Computed values

Task: estimate the DFT-r2SCAN result for the point defect Se_P (site 1 of 4) in ordered AlP0.8Sb0.2 in R3m (substitution level 1/12).
Answer: theoretical largest energy gap near the Fermi level 0.393 eV and theoretical E_gap (HOMO-LUMO) 0.000 eV

Q: What does DFT-HSE06 give for the point defect Rh_Co in MgLa2CoO6 in R-3 (substitution level 1/4) (remark: doubtful: the cell isn't fully relaxed)?
A: The theoretical largest energy gap near the Fermi level is 1.599 eV, the theoretical E_gap (HOMO-LUMO) is 1.599 eV, the total spin moment per cell is 4 Bohr magnetons and the maximum spin magnetic moment on a single atom is 1.012 Bohr magnetons.

Task: estimate the HISS result for ordered Hg0.5Zn0.5S0.5Se0.5 in Cm.
Answer: theoretical largest energy gap near the Fermi level 1.100 eV and theoretical E_gap (HOMO-LUMO) 1.100 eV

Task: estimate the DFT-r2SCAN result for the point defect Si_Ga in ordered Sc0.75Ga0.25N in C2/m (substitution level 1/4).
Answer: theoretical largest energy gap near the Fermi level 0.960 eV and theoretical E_gap (HOMO-LUMO) 0.000 eV

Q: What does DFT-r2SCAN give for RbSbTe2 in R-3m?
A: The theoretical largest energy gap near the Fermi level is 0.924 eV and the theoretical E_gap (HOMO-LUMO) is 0.924 eV.

Task: estimate the HSE06+D3(BJ) result for a neutral Li interstitial in TeAsI in C2/m (36-atom cell).
Answer: theoretical largest energy gap near the Fermi level 0.886 eV and theoretical E_gap (HOMO-LUMO) 0.000 eV

Task: estimate the r²SCAN+rVV10 result for MgCu2SnTe4 in I-42m (remark: doubtful).
Answer: theoretical largest energy gap near the Fermi level 0.400 eV

Experiment gives SrHfO3 (cubic perovskite, Pm-3m) a band gap of 6.1 eV.
Task: estimate the DFT-HSE06 result for strontium hafnium oxide in Cmcm.
Answer: theoretical largest energy gap near the Fermi level 5.598 eV and theoretical E_gap (HOMO-LUMO) 5.598 eV

Q: What does MVS give for the point defect Te_I in RbGeBr2I in P2_1/m (substitution level 1/6) (remark: doubtful: the cells may differ in a second way, such as a distortion that only some of them made, so their differences needn't come from the stated change)?
A: The theoretical largest energy gap near the Fermi level is 1.602 eV.

Q: What does DFT-HSE06 give for the point defect Te_Cl (6-fold site) in ordered Cs0.5Li0.5Cl in P4/nmm (substitution level 1/16)?
A: The theoretical largest energy gap near the Fermi level is 3.763 eV, the theoretical E_gap (HOMO-LUMO) is 0.551 eV, the total spin moment per cell is 1 Bohr magnetons and the maximum spin magnetic moment on a single atom is 0.584 Bohr magnetons.

Q: What does DFT-HSE06 give for ScAl2CNO in R-3m?
A: The theoretical largest energy gap near the Fermi level is 1.103 eV and the theoretical E_gap (HOMO-LUMO) is 1.103 eV.

Task: estimate the vdW-DF-cx result for the point defect Fe_Mg (4-fold site) in magnesium boronitride in P6_3/mmc (substitution level 1/18).
Answer: theoretical largest energy gap near the Fermi level 1.350 eV and theoretical E_gap (HOMO-LUMO) 0.000 eV

In experiments on undoped CdAs2 (I4122), the band gap is 1.0 eV (approximate value, crystalline).
Q: What does HSEsol give for the point defect Zn_Cd in cadmium diarsenide in I4_122 (substitution level 1/8)?
A: The theoretical largest energy gap near the Fermi level is 0.857 eV and the theoretical E_gap (HOMO-LUMO) is 0.857 eV.

Q: What does DFT-HSE06 give for the point defect Pb_Li in LiHFeAsO5 in P-1 (substitution level 1/4) (remark: not the ground state)?
A: The theoretical largest energy gap near the Fermi level is 1.956 eV, the theoretical E_gap (HOMO-LUMO) is 0.087 eV, the total spin moment per cell is 19 Bohr magnetons and the maximum spin magnetic moment on a single atom is 4.228 Bohr magnetons.

Q: What does DFT-r2SCAN give for a neutral S-on-Se antisite (6-fold site) in Ge8SSe2Te5 in Pm (32-atom cell)?
A: The theoretical largest energy gap near the Fermi level is 0.526 eV and the theoretical E_gap (HOMO-LUMO) is 0.526 eV.

Q: What does HSE12+SOC give for Ge substituting for Si (site 4 of 4) in Sr5Ca3Si4 in Pm (1 in 8)?
A: The theoretical largest energy gap near the Fermi level is 1.001 eV and the theoretical E_gap (HOMO-LUMO) is 1.001 eV.

In the lab, undoped MgGeP2 (sphalerite, F-43m) shows a band gap of 2.0 eV.
Q: What does DFT-r2SCAN give for Bi substituting for P in MgGeP2 in I-42d (5% Bi)?
A: The theoretical largest energy gap near the Fermi level is 1.537 eV and the theoretical E_gap (HOMO-LUMO) is 1.537 eV.

Task: estimate the DFT-HSE06 result for Ga5Al2As7 in Imm2.
Answer: theoretical largest energy gap near the Fermi level 1.720 eV and theoretical E_gap (HOMO-LUMO) 1.720 eV

Task: estimate the DSH result for a neutral Al vacancy (site 1 of 3) in Ga5Al3P8 in Pm (32-atom cell).
Answer: theoretical largest energy gap near the Fermi level 1.127 eV

In the lab, Al7As4Sb3 (alloy, F-43m) shows a band gap of 1.64 eV (film, photocurrent spectrum).
Task: estimate the DFT (LDA) result for the neutral point defect As_Sb (site 3 of 3) in Al7As4Sb3 in Cm (28-atom supercell).
Answer: theoretical largest energy gap near the Fermi level 0.817 eV and theoretical E_gap (HOMO-LUMO) 0.817 eV

Task: estimate the PBEsol0 result for the point defect Sn_Tl in NaMoTl2F6 in Fm-3m (substitution level 1/8) (remark: doubtful: the moment doesn't fit the electron count, so bands are partly filled on this k-mesh).
Answer: theoretical largest energy gap near the Fermi level 2.573 eV, theoretical E_gap (HOMO-LUMO) 0.000 eV, total spin moment per cell 11.75 Bohr magnetons and maximum spin magnetic moment on a single atom 1.958 Bohr magnetons

Q: What does DFT-HSE06 give for the point defect Ge_Sn in In2SnTe in I-42d (substitution level 1/8)?
A: The theoretical largest energy gap near the Fermi level is 0.210 eV and the theoretical E_gap (HOMO-LUMO) is 0.210 eV.

Q: What does DFT-HSE06 give for BaHfV2O8 in P-3m1?
A: The theoretical largest energy gap near the Fermi level is 4.784 eV and the theoretical E_gap (HOMO-LUMO) is 4.784 eV.

Task: estimate the HISS result for Al14GeP10Sb5 in C2.
Answer: theoretical largest energy gap near the Fermi level 1.026 eV, theoretical E_gap (HOMO-LUMO) 0.409 eV and maximum spin magnetic moment on a single atom 0.130 Bohr magnetons

Task: estimate the r²SCAN+rVV10 result for In5Al2As7 in P1.
Answer: theoretical largest energy gap near the Fermi level 0.668 eV and theoretical E_gap (HOMO-LUMO) 0.668 eV

Q: What does GAM give for a neutral Ge interstitial in Ge11Si in P1 (36-atom cell)?
A: The theoretical largest energy gap near the Fermi level is 0.433 eV and the theoretical E_gap (HOMO-LUMO) is 0.000 eV.

Task: estimate the HSEsol result for silver tetracyanoborate in P-43m.
Answer: theoretical largest energy gap near the Fermi level 5.992 eV and theoretical E_gap (HOMO-LUMO) 5.992 eV

Q: What does DFT-HSE06 give for the point defect Cl_O in scandium oxide fluoride in P4_12_12 (12.5% Cl substitution) (remark: doubtful: this method may have relaxed the cell to another structure than the given one)?
A: The theoretical largest energy gap near the Fermi level is 5.266 eV, the theoretical E_gap (HOMO-LUMO) is 0.957 eV and the maximum spin magnetic moment on a single atom is 0.587 Bohr magnetons.

Task: estimate the DFT-HSE06 result for the point defect Na_Ca in potassium calcium trichloride in Cmcm (substitution level 1/6) (remark: doubtful: the step to a band edge, which was taken from another method's bands, may not hold here).
Answer: theoretical largest energy gap near the Fermi level 6.141 eV

Q: What does HISS give for PtGeTe in Pca2_1?
A: The theoretical largest energy gap near the Fermi level is 0.477 eV and the theoretical E_gap (HOMO-LUMO) is 0.477 eV.

Q: What does B3PW91 give for the point defect P_Se (site 3 of 3) in Hf3Sn2S7Se3 in P3m1 (substitution level 1/9) (remark: doubtful)?
A: The theoretical largest energy gap near the Fermi level is 0.600 eV.

Q: What does DFT-HSE06 give for Si substituting for As (site 6 of 6) in InGa3Al2As6 in P1 (1 in 12)?
A: The theoretical largest energy gap near the Fermi level is 0.925 eV and the theoretical E_gap (HOMO-LUMO) is 0.000 eV.